## argutite (GeO₂)
GLLB-SC results
hole mass (harmonic mean over directions): 1.612 m_e

## Ge2PtS3Se3, sheet, on the lattice of Sn2PtS3Se3
GGA-PBE results
remark: doubtful
electron affinity: 5.1 eV

## KScO₂ in R3̄m, under biaxial strain of +0.8% in the (0001) plane
GGA-PBE results
remark: without LO-TO splitting
highest zone-center phonon frequency: 499 cm⁻¹

## SrPbZrTiO₆ in P4mm, in the BaPbZrTiO₆ lattice
GGA-PBEsol results
mean distance to the nearest neighbour: 2.090 Å
mean distance from the Sr site to its 12 nearest neighbours: 2.839 Å

## Lu₂ScIn₉ in P3̄m1
PET-OMAD-S (machine-learned potential) results
volume: 23 Å³ per atom

## α-W
LAK results
volume: 16 Å³ per atom
lab value: volume 15.85 Å³/atom (298 K, diffraction)

## RbCl in Pm3̄m, under biaxial strain of -1% in the (110) plane
PET-OMat-S (machine-learned potential) results
volume: 32 Å³ per atom
lab value: unstrained RbCl (Fm-3m): volume 35.60 Å³/atom (diffraction)

## PbZn₃Se₂Te₂ in Pm
r2SCAN meta-GGA results
hole mass (harmonic mean over directions): 0.536 m_e

## Hf3TiO8 in Cmmm
RPBE results
formation energy: -3.1 eV per atom

## Ti8Si5Ge3 in Pm, -1% biaxial strain in the (001) plane
MACE-MPA-0 (machine-learned potential) results
energy relative to the unstrained cell: 0.836 meV/atom
mean in-plane stress, positive in tension: -0.942 GPa

## Cs₂SrV₄O₁₂ in P4/mmm, P = 3 GPa
GGA-PBEsol results
volume: 17 Å³ per atom
lab value: Cs2SrV4O12 (P4/mmm) at ambient pressure: volume 18.41 Å³/atom (diffraction)

## Eu₂Ru₆Co₉Ga₂ in R3̄m
PBE+U results
net magnetic moment: 0.1 μB per atom

## TiSiO4 in P2
revPBE results
remark: doubtful: it includes the strain energy of another functional's geometry
formation energy: -2.7 eV per atom

## Sn3GeSi2N8 in Pm, -1.6% biaxial strain in the (010) plane
SevenNet-0 (machine-learned potential) results
volume: 14 Å³ per atom

## BiTiO₃ in R3m
SevenNet-0 (machine-learned potential) results
volume: 13 Å³ per atom

## rock-salt LiCl
HSE06@PBE results
calculated smallest direct gap: 7.880 eV
lab value: band gap 9.3 eV (NaCl structure)

## Cr₃PtN in Pm3̄m, magnetic moments reversed on every other (111) plane
GGA-PBE results
density of states within about 0.4 eV of the Fermi level: 1.104 states/eV per atom
largest spin moment on one atom: 1.201 μB
energy relative to the ferromagnetic start: -47.64 meV per Cr atom

## ilmenite ZnSnO₃
MACE-MPA-0 (machine-learned potential) results
energy relative to the Cm structure: -130.9 meV/atom

## ordered In₀.₂₅Ga₀.₇₅Se in Cm
PBE+D3(BJ) results
lattice constant a: 16.27 Å
lattice constant b: 3.838 Å
lattice constant c: 6.656 Å
density: 5.165 g/cm³
mean distance to the nearest neighbour: 2.497 Å
β of the conventional cell: 98.00 °

## MnRuCo2Pb2 in P-3m1
GGA-PBE results
density: 11.95 g/cm³
mean distance to the nearest neighbour: 2.670 Å
lattice constant a: 4.396 Å
lattice constant c: 5.715 Å
mean distance from the Pb site to its 11 nearest neighbours: 2.835 Å

## SrLuCuS3 in Cmcm, +1.5% biaxial strain in the (001) plane
r2SCAN meta-GGA results
longest distance from Sr to its first shell of neighbours: 3.124 Å
strain normal to the (001) plane: -0.693 %

## Li₈HfO₆ in R3̄, under biaxial strain of +3.6% in the (0001) plane
r2SCAN meta-GGA results
remark: doubtful
mean electron effective mass: 0.67 electron masses

## MnP-type NiSi, under biaxial strain of -1.5% in the (100) plane
GFN1-xTB (tight binding) results
remark: doubtful: it relaxed to a cell whose proportions differ from the given one's by over 8%
energy relative to the unstrained cell: 2.050 meV/atom
mean in-plane stress, positive in tension: -1.845 GPa

## ZnCdSeTe in Pmm2
GGA-PBE results
density: 5.391 g/cm³
mean distance to the nearest neighbour: 2.612 Å
lattice constant a: 4.341 Å
lattice constant b: 4.389 Å
lattice constant c: 6.214 Å
mean distance from the Zn site to its 4 nearest neighbours: 2.604 Å